First-principles data

Task: estimate the DFT-PBE result for wurtzite GaP(10-10) surface (No. 186) (6.6 Å slab).
Answer: calculated direct gap E_g,dir 1.667 eV
When GaP (P63mc) is measured, the band gap is 2.19 eV (nanostructure, film, 10 K, photoluminescence excitation).

Q: What does DFT-r2SCAN give for Mg5 Pb1 S2 Se4 (No. 8)?
A: The atomic volume is 27 Å³ per atom.

Q: What does PBE+D3 give for ordered ZnSe₀.₅Te₀.₅(11-20) surface (No. 160) (4.1 Å slab)?
A: The VBM depth below vacuum is 5.5 eV.

Task: estimate the LAK result for nitrogen on the oxygen site (NO) (next to 1 W) in ordered W₀.₅Mo₀.₅O₃ (No. 99) (16.7% N doping).
Answer: calculated HOMO-LUMO gap 0.000 eV

Task: estimate the DFT-PBE result for gallium on the indium site (GaIn) (4-fold site) in C1 In2 S1 (No. 160) (substitution level 1/26).
Answer: ΔE_sub -0.5 eV

Q: What does DFT-HSE06 give for Cd3 Mg2 S4 Se2 Zn1 (No. 156)?
A: The calculated band-gap energy is 2.5 eV.

Task: estimate the DFT-PBE result for C2 Ta1 V1(10-10) surface (No. 166) (4.4 Å slab).
Answer: density of electronic states g(E) within roughly 0.2 eV on either side of the Fermi level 0.591 states/eV per atom

Task: estimate the DFT-PBE result for the neutral aluminum vacancy (VAl) (site 4 of 6) in Al3 As2 P1 (No. 8) (36 atoms per supercell) (remark: doubtful: the moment doesn't fit the electron count, so bands are partly filled on this k-mesh).
Answer: total spin magnetic moment of the cell 0.781 Bohr magnetons and maximum site-projected spin moment 0.116 Bohr magnetons

Q: What does DFT-HSE06 give for arsenic on the sulfur site (As_S) (next to 3 W) in S2 Se2 V1 W1 (No. 156) (12.5% As doping)?
A: The total spin magnetic moment of the cell is 4.694 Bohr magnetons and the maximum site-projected spin moment is 1.059 Bohr magnetons.

Q: What does DFT-PBEsol give for arsenic on the silicon site (AsSi) in C1 Nb1 Si1 W1 (No. 25) (substitution level 1/8)?
A: The ΔE_sub is 0.1 eV.

Q: What does PET-MAD-S 1.6 (machine-learned potential) give for Cs2 Pd1 Pt2 S4 (No. 12)?
A: The E_form is -0.9 eV atom⁻¹.

Task: estimate the DFT-r2SCAN result for ordered Ga₀.₈Al₀.₂As(010) surface (No. 8) (6.0 Å slab).
Answer: calculated direct gap E_g,dir 0.923 eV
As measured, Ga0.8Al0.2As (alloy, F-43m) has a band gap of 1.76 eV (film, low temperature, -400 mV bias, photocurrent onset).

Task: estimate the DFT-PBE result for In substituting for Li in LiB4Ge (Pmmm) (1 in 4).
Answer: ΔE_sub 1.5 eV

Q: What does r2SCAN+SOC give for Nb1 S4 Se4 Ta1 W2 (No. 187) (remark: doubtful: it includes the strain energy of another functional's geometry)?
A: The E_form is -0.9 eV atom⁻¹.

Task: estimate the DFT-PBE result for La1 Ni2 P2(100) surface (No. 139) (6.0 Å slab).
Answer: average distance from each atom to its closest neighbor 2.375 Å, separation of the film's two opposite outermost atomic planes 4.259 Å and minimum interatomic distance 2.177 Å

Q: What does PBE0@PBE give for ordered Ge₀.₅Si₀.₅O₂(001) surface (No. 4) (7.1 Å slab)?
A: The E_vac − E_CBM is 4.5 eV.

Task: estimate the PBE+U result for Hf1 O8 V3 (No. 47).
Answer: total magnetic moment per atom 0.2 μ_B/atom

Task: estimate the rev-vdW-DF2 result for antimony on the tungsten site (SbW) in Se3 Ta1 Te1 W1 (No. 156) (substitution level 1/4).
Answer: ΔE_sub 3.1 eV

Q: What does DFT-PBEsol give for orthorhombic MoB(001) surface (10.7 Å slab)?
A: The E_vac − E_F is 4.4 eV.

Task: estimate the PET-MAD-S 1.6 (machine-learned potential) result for TiNbSi4 (F222).
Answer: frequency of the lowest Γ-point optical mode (negative values denote imaginary frequencies) 199.4 cm-1

Task: estimate the DFT-r2SCAN result for Co1 P1 W1 (No. 62).
Answer: unit-cell edge length a 5.758 Å, cell parameter along the b axis 3.729 Å, cell parameter along the c axis 6.686 Å, mass density 12.67 g/cm^3, average distance from each atom to its closest neighbor 2.232 Å and minimum interatomic distance 2.168 Å

Q: What does DFT-PBEsol give for O substituting for N (site 3 of 3) in Hf3Zr2N5 (C2/m) (20% O)?
A: The unit-cell edge length a is 10.65 Å, the cell parameter along the b axis is 3.196 Å, the cell parameter along the c axis is 7.805 Å, the average nearest-neighbor distance at the 6-coordinate dopant site is 2.319 Å and the change in average atomic volume is 0.159 %.

Task: estimate the PET-OMat-S (machine-learned potential) result for Mg1 Ti1(110) surface (No. 221) (11.8 Å slab).
Answer: surface energy γ 1.2 J/m²

Q: What does DFT-r2SCAN give for Al1 Bi2 O6 Ti1 (No. 148)?
A: The atomic volume is 12 Å³ per atom.